Computed values

Calculations on the V_Ge× defect (site 4 of 4) in monoclinic ordered Ge₀.₈Si₀.₂ in No. 12 (30-site supercell) with PBE (remark: doubtful) yield a net spin magnetization integrated over the cell of 0.001 μ_B.

Calculations on a sheet of monoclinic Bi₃SbTe₆ in No. 8 (thickness 1 layer) with PBE+D3(BJ) yield an EA of 4.31 eV.

With r2SCAN, we obtain for triclinic WCrMo₂B₁₆ in No. 2 a computed band gap Eg of 0.00 eV.

With PBE, we obtain for the (0001) surface of hexagonal Na3P in P63/mmc (17.7 Å film) a surface energy σ of 0.32 J m⁻².

Calculations on the Ga_Cd defect (site 1 of 2) in monoclinic ordered Cd₀.₄Zn₀.₆S in No. 8 (1 out of 6) with revPBE (remark: doubtful: the moment doesn't fit the electron count, so bands are partly filled on this k-mesh) yield a net spin magnetization integrated over the cell of 0.778 μ_B and a maximum atom-resolved spin moment of 0.211 μ_B.

In experiments on Nb3Te4 (P63/m), the volume is 25.69 Å³/atom (diffraction). With MACE-MPA-0 (machine-learned potential), we obtain for hexagonal Nb₃Te₄ in No. 176 a volume per atom of 26.4 A^3/atom.

With r2SCAN, we obtain for the V_N× defect (site 6 of 6) in monoclinic NbTa₅N₆ in No. 6 (pure-element reservoirs, 24-atom supercell) a defect formation energy of 3.64 eV.

Calculations on rhombohedral ordered Mg₀.₅Hg₀.₅Te in No. 160 with PBEsol yield a computed max. energy gap near EF of 0.246 eV and a computed electronic gap between occupied and empty levels of 0.246 eV.